crystal & space group & system & functional & result & experimental value \\
\hline
ZnAl$_{2}$S$_{4}$ & #82 & - & DFT-r2SCAN & mean atomic volume 20.9 Å³/atom & ZnAl2S4 (Fd-3m): volume = 17.88 Å³/atom (diffraction) \\
FrAu & #221 & (110) surface plane & DFT-r2SCAN & surface energy per unit area 0.18 J m-2 & - \\
Fe4NiPt2Ga & I4/mmm & - & DFT-r2SCAN & mean atomic volume 13.0 Å³/atom & - \\
NiCu$_{6}$Sn & #59 & - & DFT-r2SCAN & mean atomic volume 12.4 Å³/atom & - \\